crystal	space group	system	experiment	functional	remark	result
Al₃InP₃As	Cm	neutral V(As) defect, periodic cell with 48 atoms	-	DD-r2SCANH	doubtful	computed max. energy gap near EF 1.124 eV
BaAgBiTe3	P21/m	-	-	WC	-	computed max. energy gap near EF 0.605 eV; computed energy of the lowest unoccupied state relative to the highest occupied state 0.605 eV
PbNiSr₃O₆	R3̄c	-	-	r2SCAN+rVV10	-	computed max. energy gap near EF 0.831 eV; computed energy of the lowest unoccupied state relative to the highest occupied state 0.831 eV
24R-SiC	-	Cl(C) defect (site 3 of 8), dopant: Cl, 3.12%	undoped SiC (24-layer polytype, R3m): band gap = 2.73 eV (optical)	HSE06	doubtful	computed max. energy gap near EF 1.412 eV; net spin magnetic moment per cell 0.000 μB; maximum local spin moment 0.000 μB
Sn₄ZrS₂Se₈	P3m1	-	-	r2SCAN+D3(BJ)	-	computed max. energy gap near EF 0.872 eV; computed energy of the lowest unoccupied state relative to the highest occupied state 0.872 eV
GeSi₃	P31m	P(Ge) defect (site 2 of 2), dopant: P, 11.1%	-	HSE06	-	computed max. energy gap near EF 0.806 eV; computed energy of the lowest unoccupied state relative to the highest occupied state 0.000 eV
Ba2ThAg2Se5	C2/m	Sr substituting for Ba, 1 in 6	-	PBE0	-	computed max. energy gap near EF 2.500 eV; computed energy of the lowest unoccupied state relative to the highest occupied state 2.500 eV
4H-PbI₂	-	Bi(Pb) defect, dopant: Bi, 25%	PbI2 (P63mc): band gap = 2.44 eV (nanostructure, 27 nm, band-edge photoluminescence peak wavelength)	rev-vdW-DF2	-	computed max. energy gap near EF 1.158 eV; computed energy of the lowest unoccupied state relative to the highest occupied state 0.000 eV
Ga₃In₃PAs₅	Cm	Al(Ga) defect (site 2 of 3), 1-in-9 replacement	-	evGW@r2SCAN	-	computed max. energy gap near EF 0.907 eV; computed energy of the lowest unoccupied state relative to the highest occupied state 0.907 eV
MnCrIn₂O₆	P1	-	-	HSE06	-	computed max. energy gap near EF 2.360 eV; computed energy of the lowest unoccupied state relative to the highest occupied state 2.360 eV; maximum local spin moment 3.517 μB
Zr₃Lu₄O₁₂	P1̄	neutral Zr(Lu) defect (site 1 of 2), periodic cell with 38 atoms	-	PBE0	-	computed max. energy gap near EF 4.544 eV; computed energy of the lowest unoccupied state relative to the highest occupied state 2.000 eV; net spin magnetic moment per cell 1 μB; maximum local spin moment 0.284 μB
ZrCdTlF₇	Cmcm	In(Cd) defect, 1-in-4 replacement	-	r2SCAN	-	computed max. energy gap near EF 3.749 eV; computed energy of the lowest unoccupied state relative to the highest occupied state 0.519 eV